First-principles data

r2SCAN gives Rb₂AuAs (Cmcm, #63) a theoretical energy band gap of 1.26 eV. LDA predicts that In2SbBi (I-42d) has a theoretical energy band gap of 0.00 eV. HSE06 predicts that Sn2HfSiO6 (R3) (-3% biaxial strain in the (0001) plane) has a theoretical energy band gap of 2.55 eV. HSEsol predicts that Na₂CaGeCl₆ (R3, #146) (under 0.5 GPa) has a theoretical energy band gap of 4.99 eV. HSE06 gives SnGeO4 (Pmmm) a theoretical energy band gap of 2.80 eV. HSE06 predicts that TaV₂C₂ (Immm, #71) has a theoretical energy band gap of 0.00 eV. TASK gives Ge₂STe (Cm, #8) a theoretical energy band gap of 0.83 eV. B3LYP gives Al₂PSb (P4̄m2, #115) a theoretical energy band gap of 1.90 eV. r2SCAN predicts that AlGa₃TiO₈ (Cm, #8) (under 10 GPa) has a theoretical energy band gap of 3.19 eV. DD-RSH-CAM predicts that MgNb2O6 (Pbcn) has a theoretical energy band gap of 6.42 eV. When it is measured, the optical gap is 4.2 eV (single crystal, 15 K, optical absorption edge). PBEsol gives V6AlZn (Amm2) (on the lattice of V6AlSn) a theoretical energy band gap of 0.00 eV. r2SCAN gives ScIn2AlN4 (R3m) (+1% biaxial strain in the (0001) plane) a theoretical energy band gap of 2.02 eV.